Simulation summary

- hexagonal Ti3Nb2Si3C (P6_3/mcm, No. 193): DFT (r2SCAN) crystallographic density Dx 5.50 g/cm^3, E_compound − E_competing phases 39 meV/atom, cohesive energy Ec 6.21 eV per atom, electronic density of states at the Fermi level N(EF) 0.27 per eV per atom
- Li2In3Al (Pmma): DFT (r2SCAN) formation enthalpy -0.19 eV per atom
- orthorhombic AgCu2PSe3S (Pmn2_1, No. 31), temperature: 300: Boltzmann equation in PET-MAD, on a structure that the potential relaxed and DFT didn't mean LTC at 300 K (phonon Boltzmann equation, machine-learned force field) 0.55 W/(m K), largest eigenvalue of the κl tensor at 300 K (MLIP + BTE) 0.63 W/(m K), smallest principal value of the MLIP-based BTE lattice thermal conductivity tensor at 300 K 0.47 W/(m K), κph anisotropy ratio (max/min, 300 K, MLFF + BTE) 1.33, κL,avg (300 K, isotopically pure, BTE, MLIP) 0.55 W/(m K), average phonon linewidth as a percentage of frequency at 300 K from a BTE calculation with a machine learning potential (MLP) 7.7 %
- trigonal Hg3GaOF7 (P3m1, No. 156): r2SCAN with spin-orbit coupling Eg (r2SCAN+SOC) 1.52 eV
- monoclinic SbF4 (C2, No. 5): the Bethe-Salpeter equation (on r2SCAN's bands) lowest singlet exciton binding energy from the Bethe–Salpeter equation 1.307 eV, energy of the first bright exciton relative to the lowest singlet exciton 0.000 meV, total oscillator strength of the first bright excitonic transition 2.05 per nm³, E(S1) − E(T1) 753.3 meV
- hexagonal LuIrSn (P-62m, No. 189): r2SCAN+rVV10 largest plasma energy ħω_p along any direction 5.02 eV, difference between the maximum and minimum plasma frequencies 1.99 eV
- orthorhombic KBeBr3 (Immm, No. 71): r2SCAN+rVV10 crystallographic density Dx 3.30 g/cm^3, E_compound − E_competing phases 20 meV/atom, cohesive energy Ec 3.34 eV per atom
- tetragonal La2IrIn8 (P4/mmm, No. 123): anisotropic Eliashberg theory in PBEsol Tc obtained by solving the anisotropic Eliashberg equations 0.0 K
- cubic Ba2ScVO6 (Fm-3m, No. 225): DFT (r2SCAN) crystallographic density Dx 5.95 g/cm^3, E_compound − E_competing phases 83 meV/atom, cohesive energy Ec 6.20 eV per atom
- Na3Hg6Sn4F23 (Cm): r2SCAN with independent particles and HSE06's gap, at long wavelengths Δn(ω→0) in the IPA 0.404, n(0) (IPA) 1.74
- hexagonal Zr3Ti2Sb3Se (P6_3/mcm, No. 193): DFT (r2SCAN) magnetic moment 0.00 Bohr magnetons per atom
- CeRu3Si2 (P6/mmm): DFT (r2SCAN) (remark: the magnetic order is undecided) magnetic moment 0.08 Bohr magnetons per atom
- monoclinic YP5 (P2_1/m, No. 11): derived from G0W0 from r2SCAN theoretical G₀W₀ quasiparticle band gap 0.77 eV
- orthorhombic SnNBr (Pmmn, No. 59): hybrid DFT (HSE06) theoretical minimum direct band gap 2.40 eV
- tetragonal BaMg2Pb2 (I4/mmm, No. 139): DFT (r2SCAN) atomic volume 31.1 Å^3/atom; vs experiment: BaMg2Pb2 (P4/nmm): volume = 30.27 Å³/atom (diffraction)
- hexagonal Mg2PdB2 (P6_3/mmc, No. 194): DFT (r2SCAN) crystallographic density Dx 4.77 g/cm^3, E_compound − E_competing phases 101 meV/atom, cohesive energy Ec 4.28 eV per atom, electronic density of states at the Fermi level N(EF) 0.26 per eV per atom